r2SCAN gives YGaV2O8 (I-4) (on the lattice of YScV2O8) (remark: without LO-TO splitting) a highest Γ-point phonon frequency of 815 cm^-1.
Experimentally, unstrained In2S3 (tetragonal defect spinel, I41/amd) has a highest zone-centre phonon of 367 cm⁻¹ (Raman scattering). PET-MAD-S 1.6+D3(BJ) (machine-learned potential) gives ε-indium sulfide (-0.5% biaxial strain parallel to (101̄0)) (remark: without LO-TO splitting) a highest Γ-point phonon frequency of 357 cm^-1.
SevenNet-0 (machine-learned potential) gives Ga₃AlP₂Sb₂ (Cmm2, no. 35) (+4.5% [001] uniaxial strain, lateral dimensions fixed) (remark: without LO-TO splitting) a highest Γ-point phonon frequency of 344 cm^-1.
PBEsol predicts that MgHgGe₂As₄ (I4̄, no. 82) (under uniaxial strain of -2.4% in the [001] direction) (remark: without LO-TO splitting) has a highest Γ-point phonon frequency of 293 cm^-1.
MACE-MPA-0 (machine-learned potential) predicts that CaHg (Cmcm, no. 63) (keeping the CaZn lattice) (remark: without LO-TO splitting) has a highest Γ-point phonon frequency of 183 cm^-1.
r2SCAN predicts that IrAg2CuAl4 (P3m1) (+0.8% uniaxial strain along [11-20]) (remark: without LO-TO splitting) has a highest Γ-point phonon frequency of 378 cm^-1.
PET-OMAD-S (machine-learned potential) gives NaLiV2S4 (P-3m1) (on the lattice of NaLiTa2S4) (remark: without LO-TO splitting) a highest Γ-point phonon frequency of 416 cm^-1.
Measurements on unstrained GaN (F-43m) find a highest zone-centre phonon of 552 cm⁻¹. PBEsol gives zinc-blende GaN (F-43m) (+3% biaxial strain in the (110) plane) (remark: without LO-TO splitting) a highest Γ-point phonon frequency of 516 cm^-1.
WC gives rubidium magnesium chloride (Pm3̄m, no. 221) (remark: without LO-TO splitting) a highest Γ-point phonon frequency of 291 cm^-1.
PBEsol predicts that K₄H₃F (I4/mmm, no. 139) (remark: without LO-TO splitting) has a highest Γ-point phonon frequency of 636 cm^-1.
r2SCAN predicts that MgPb₂SSe₂ (Cmc2₁, no. 36) (keeping the MgHg₂SSe₂ lattice) (remark: without LO-TO splitting) has a highest Γ-point phonon frequency of 439 cm^-1.
r2SCAN predicts that Ga2S2Te (Cc) (-3% uniaxial strain along [100]) (remark: without LO-TO splitting) has a highest Γ-point phonon frequency of 390 cm^-1.
PBEsol predicts that Sc₄SnN₂Se (P6̄m2, no. 187) (remark: without LO-TO splitting) has a highest Γ-point phonon frequency of 459 cm^-1.
PET-MAD-S 1.6+D3(BJ) (machine-learned potential) gives Zr₂PbGeS₆Se₂ (Cm, no. 8) ((100) in-plane biaxial strain of +1%, no out-of-plane cell relaxation) (remark: without LO-TO splitting) a highest Γ-point phonon frequency of 526 cm^-1.
HSE06 gives LuRhAu₂ (P4/mmm, no. 123) (remark: without LO-TO splitting) a highest Γ-point phonon frequency of 159 cm^-1.
PBEsol gives Ba₃HfZr₂O₉ (P3̄m1, no. 164) (+2.25% shear, axes [0001] and [112̄0]) (remark: without LO-TO splitting) a highest Γ-point phonon frequency of 789 cm^-1.
PET-OMat-S (machine-learned potential) gives InGa4Al3As8 (R3m) (remark: without LO-TO splitting) a highest Γ-point phonon frequency of 363 cm^-1.
r2SCAN gives Co3Pt (Pm-3m) (remark: without LO-TO splitting) a highest Γ-point phonon frequency of 224 cm^-1.
PBEsol gives CdIn4P4Se (R3m) (remark: without LO-TO splitting) a highest Γ-point phonon frequency of 323 cm^-1.
HSE06 predicts that Co₃Si (Fm3̄m, no. 225) (remark: without LO-TO splitting) has a highest Γ-point phonon frequency of 316 cm^-1.
MACE-MPA-0 (machine-learned potential) gives FePd2Cu (P4/mmm) (-1.5% uniaxial strain along [001]) (remark: without LO-TO splitting) a highest Γ-point phonon frequency of 233 cm^-1.
PBEsol predicts that Zr6CN5 (P-3m1) (remark: without LO-TO splitting) has a highest Γ-point phonon frequency of 598 cm^-1.
rVV10 predicts that LaPtI (P3̄m1, no. 164) (+1.5% biaxial strain parallel to (0001)) (remark: without LO-TO splitting) has a highest Γ-point phonon frequency of 158 cm^-1.
HISS+SOC predicts that K₂GaInO₄ (P2/m, no. 10) (remark: without LO-TO splitting) has a highest Γ-point phonon frequency of 581 cm^-1.